Computed values

According to r2SCAN+U, O2-LiCoO2 (P63mc) (remark: without LO-TO splitting) has a highest optical phonon frequency at Γ of 696 cm⁻¹. Measurements on LiCoO2 (rhombohedral layered, R-3m) find a highest zone-centre phonon of 595 cm⁻¹ (Raman spectroscopy).

According to r2SCAN+rVV10, for the best-conducting or the mean polarisation, YTeSe (Immm) has an interband onset energy (interband ε₂ = 1, best-conducting or average polarisation) of 0.37 eV and a lowest plasmon energy ħω_p (highest-conductivity or averaged polarization) of 2.49 eV.

According to r2SCAN+rVV10, RbF3 (R-3m, No. 166) has a ΔH_f of -1.62 eV atom⁻¹.

At the r2SCAN+rVV10 level, CaKI3 (Cmcm, No. 63) shows a volumetric mass density of 3.88 g/cm3, a ΔE vs. competing phases of -10 meV atom⁻¹ and a cohesive energy E_c of 3.30 eV atom⁻¹. When CaKI3 (Cmcm) is measured, the density is 3.81 g/cm³.

At the r2SCAN meta-GGA level, ZrPbBa2O6 (R32, No. 155) shows a ΔH_f of -2.76 eV atom⁻¹.

At the r2SCAN+rVV10 level, AuBr2Cl (C2/m, No. 12) shows a computed band gap of 0.57 eV.

According to GGA-PBEsol, TlMg3Sr (P4/nmm, No. 129) (wavelength: 300, thickness: 10) has a smallest principal value of ħω_p of 2.19 eV, a reflectance at 300 nm of 75 %, a −ε_1/ε_2 at 300 nm of 2.39, a CIELAB L* of 88, an a* of -1 and a CIELAB b* of -3.

According to PBE+D3, NbTaO5 (Cm, No. 8) has a magnetic moment of 0.00 Bohr magnetons per atom.

According to rev-vdW-DF2, Li3H2 (R-3m, No. 166) has a ΔH_f of -0.30 eV atom⁻¹.

According to r2SCAN meta-GGA, Bi2Na4Te (C2/m, No. 12) (wavelength: 633, thickness: 10) has a smallest principal value of ħω_p of 0.41 eV, a reflectance at 633 nm of 45 %, a −ε_1/ε_2 at 633 nm of 0.11, a CIELAB L* of 71, an a* of -1 and a CIELAB b* of 12.

According to r2SCAN meta-GGA, Ga3Lu (Pm-3m, No. 221) has a volumetric mass density of 8.84 g/cm3, a ΔE vs. competing phases of -28 meV atom⁻¹, a cohesive energy E_c of 3.71 eV atom⁻¹ and a density of states at the Fermi level of 0.41 per eV per atom.

At the r2SCAN meta-GGA level, SnTb3LiTe3 (Pm-3m, No. 221) (temperature: 300, doping: 20) (remark: 4f levels left out) shows a computed band gap with SOC (negative for band overlap) of -0.15 eV.

According to Boltzmann equation in PET-MAD (on a structure that the potential relaxed and DFT didn't), Zn2Al2Te5 (Imm2) (temperature: 300, grain: 50) has an average lattice thermal conductivity at 300 K from the Boltzmann transport equation with a machine-learned potential of 6.00 W m-1 K-1, a highest principal lattice thermal conductivity at 300 K from the Peierls–Boltzmann equation with a machine-learned force field of 8.50 W m-1 K-1, a lattice thermal conductivity along the least conductive direction at 300 K (BTE, machine-learned potential) of 4.30 W m-1 K-1, a ratio of largest to smallest principal lattice thermal conductivity at 300 K from the phonon Boltzmann equation with a machine-learnt potential of 1.95, a mean lattice contribution to the thermal conductivity at 300 K with all elements monoisotopic (Boltzmann equation, machine-learnt potential) of 6.20 W m-1 K-1 and an average fractional linewidth Γ/ω at T = 300 K from the phonon BTE with an ML potential of 0.9 %.

According to r2SCAN meta-GGA, SrAl2Si2 (P-3m1) has a magnetic moment of 0.00 Bohr magnetons per atom.

At the r2SCAN+rVV10 level, Ga2Se3 (R-3m, No. 166) shows a ΔH_f of -0.53 eV atom⁻¹. In the lab, Ga2Se3 (phase not stated) shows a formation enthalpy of -406 kJ/mol.

According to HSE06+D3, InOCl (Pmmn) has a V/N of 19.0 Å^3/atom.

According to an independent-particle absorption spectrum (r2SCAN, shifted to HSE06's gap), TlBiSe2 (R-3m) (gap: HSE06, wavelength: 589, thickness: 500) has a computed absorption onset offset E_onset − E_g of 0.51 eV, a polarization anisotropy of the absorption onset of 0.15 eV, an absorption coefficient at 589 nm of 19.06 per μm and a photovoltaic efficiency limit for an absorber thickness of 500 nm of 14.5 %.

At the r2SCAN+rVV10 level, rock-salt ScS (Fm-3m) shows a V/N of 17.5 Å^3/atom. When ScS (Fm-3m) is measured, the volume is 17.23 Å³/atom (diffraction).

According to r2SCAN, of the electrons alone, at long wavelengths, TlICl (I4/mmm, No. 139) has a double refraction of 0.751 and a refraction index of 2.245.

According to r2SCAN, of the electrons alone, at long wavelengths, HfRb2F6 (P-3m1, No. 164) has a refraction index of 1.460 and a double refraction of 0.017.

According to AMSET in r2SCAN with spin-orbit coupling, PtI2 (C2/m, No. 12) (temperature: 300, carriers: electrons, doping: 19) has a thermoelectric power from AMSET for 10¹⁹ electrons/cm³ at 300 K of -325 μV/K.

According to r2SCAN+U, Li2NiO3 (C2/m) has a V/N of 7.9 Å^3/atom.

At the HSE06 hybrid DFT level, KInS2O8 (R-3, No. 148) shows a computed direct band gap of 6.41 eV.

At the r2SCAN+rVV10 level, CuScP2 (P4/nmm, No. 129) shows a flat-surface solar absorptance of 45 %, a −ε_1/ε_2 at 1550 nm of 0.78, a reflectance at 1550 nm of 71 % and a 1550 nm reflectivity contrast between light polarizations of 38 points.